Al1 As2 Ga3 P1 Sb1 (Pm, No. 6), +1.5% biaxial strain in the (001) plane by PBEsol => V/N 24 Å³ per atom
Cu2InGaO4 (P-3m1), -2% uniaxial strain along [0001] by MACE-MPA-0 (machine-learned potential) => V/N 13 Å³ per atom
Cr1 S2 Se4 Ti2 (P3m1, No. 156) by rev-vdW-DF2 => V/N 20 Å³ per atom
Al4 Au1 Cu1 (Cccm, No. 66), -2.4% uniaxial strain along [100] by MACE-MPA-0 (machine-learned potential) => V/N 16 Å³ per atom
Hf1 O6 Pb2 Zr1 (P4/mmm, No. 123) by PBEsol => V/N 14 Å³ per atom
Mg1 O2 Zn1 (Pmn21, No. 31) by PET-OMAD-S (machine-learned potential) => V/N 12 Å³ per atom
As1 Bi1 Pb1 Sn1 (R3m, No. 160) by PBE => V/N 36 Å³ per atom
Mn4 Pb1 Se1 Te4 (R3m, No. 160) by MACE-MPA-0 (machine-learned potential) => V/N 34 Å³ per atom
Al1 Si2 Ti3 (P63/mmc, No. 194) by PBE => V/N 17 Å³ per atom
Ca1 Si2 (P4132, No. 213) by PBEsol => V/N 21 Å³ per atom; vs measured: Ca1 Si2 (P-3m1): volume = 22.25 Å³/atom (diffraction)
Co1 Cu1 Ni6 (P4/mmm, No. 123), -1.6% uniaxial strain along [001] by EAM (force field) => V/N 11 Å³ per atom
B4 N3 P1 (Pmm2, No. 25) by PET-OMAD-S (machine-learned potential) => V/N 7 Å³ per atom
I1 Mg1 N1 Zn1 (R3m, No. 160) by PBE => V/N 18 Å³ per atom
Ge1 Nb1 Si3 Ti1 (C2, No. 5) by PET-MAD-S 1.6 (machine-learned potential) => V/N 15 Å³ per atom
Mo2 S3 Te1 (P3m1, No. 156) by rVV10 => V/N 20 Å³ per atom
ZrV4C3 (P63/mmc), at 5 GPa by PBEsol => V/N 11 Å³ per atom
half-Heusler LiZnP by r²SCAN+D3(BJ) => V/N 15 Å³ per atom; vs measured: volume = 16.08 Å³/atom (diffraction)
Ca2 Ni3 O5 (Immm, No. 71) by PBE+U => V/N 12 Å³ per atom
As4 Ba2 Fe2 O1 Ti2 (I4/mmm, No. 139), +3.6% biaxial strain in the (001) plane by PBE (remark: doubtful) => V/N 21 Å³ per atom; vs measured: unstrained As4 Ba2 Fe2 O1 Ti2 (I4/mmm): volume = 20.16 Å³/atom (298 K, diffraction)
half-Heusler YPdBi by SevenNet-l3i5 (machine-learned potential) => V/N 26 Å³ per atom
O8 Pb1 Ru3 (Cmmm, No. 65), -1% biaxial strain in the (001) plane by GFN1-xTB (tight binding) => V/N 11 Å³ per atom
Hf1 N4 Si2 (Cc, No. 9) by PBE => V/N 11 Å³ per atom
Co2 Cu4 Ni1 Pt1 (P4mm, No. 99) by EAM (force field) => V/N 12 Å³ per atom
Mn1 Mo1 N1 (C2/c, No. 15) by PET-OMat-S (machine-learned potential) => V/N 11 Å³ per atom
Ge1 Mg1 S6 Y2 (P-6m2, No. 187) by PBEsol => V/N 23 Å³ per atom
Mg2Sn2S3Se (Cm) by LDA => V/N 21 Å³ per atom
monoclinic HfO2 (P21/c), -3% biaxial strain in the (010) plane by PET-MAD-S 1.6 (machine-learned potential) => V/N 11 Å³ per atom; vs measured: unstrained HfO2 (P21/c): volume = 11.53 Å³/atom (diffraction)
Al1 Ga2 P3 (P3m1, No. 156), +1.2% uniaxial strain along [1-100] by PBEsol => V/N 20 Å³ per atom
PbSiGe2 (P3m1) by PET-MAD-S 1.6 (machine-learned potential) => V/N 26 Å³ per atom
cubic BaZrO3 (Pm-3m), -0.75% biaxial strain in the (001) plane by LDA => V/N 14 Å³ per atom; vs measured: unstrained BaZrO3 (Pm-3m): volume = 14.73 Å³/atom (diffraction)
Mo1 N2 W1 (P-3m1, No. 164) by PET-MAD-S 1.6 (machine-learned potential) (remark: doubtful: the cells may differ in a second way, such as a distortion that only some of them made, so their differences needn't come from the stated change) => V/N 10 Å³ per atom
GaAlNP (P3m1) by PBE => V/N 16 Å³ per atom